Simulation summary

tetragonal FeCo₅Ga₄ (P4/mmm, no. 123) by DFT (r2SCAN) -> calculated electronic band gap 0.00 eV
tetragonal In₂SnTe (I-42d, no. 122) by GW (G0W0 from r2SCAN) -> calculated electronic band gap 0.23 eV
hexagonal AsF₅ (P6₃/mmc, no. 194) by hybrid DFT (HSE06) -> calculated electronic band gap 7.55 eV
Co9Se8 (Fm-3m) by DFT (r2SCAN) -> calculated electronic band gap 0.00 eV
monoclinic Fe₃Ir₄ (C2/m, no. 12) by DFT (r2SCAN) -> calculated electronic band gap 0.00 eV
rhombohedral InGeSe₃ (R-3, no. 148) by hybrid DFT (HSE06) -> calculated electronic band gap 1.41 eV
monoclinic Th₃As₂N₂ (C2/m, no. 12) by hybrid DFT (HSE06) -> calculated electronic band gap 0.95 eV
RbIO4 (I41/a) by hybrid DFT (HSE06) -> calculated electronic band gap 4.57 eV
monoclinic Li₂B₂Se₅ (C2/c, no. 15) by hybrid DFT (HSE06) -> calculated electronic band gap 2.51 eV
monoclinic P₂Cl₄ (P2₁/c, no. 14) by evGW0 -> calculated electronic band gap 4.24 eV
hexagonal BaAl(BO₃)F₂ (P-62c, no. 190) by DFT (r2SCAN) -> calculated electronic band gap 7.21 eV [lab value: optical gap = 7.52 eV (UV absorption edge)]
NaBa4B3N6 (Im-3m) by hybrid DFT (HSE06) -> calculated electronic band gap 3.21 eV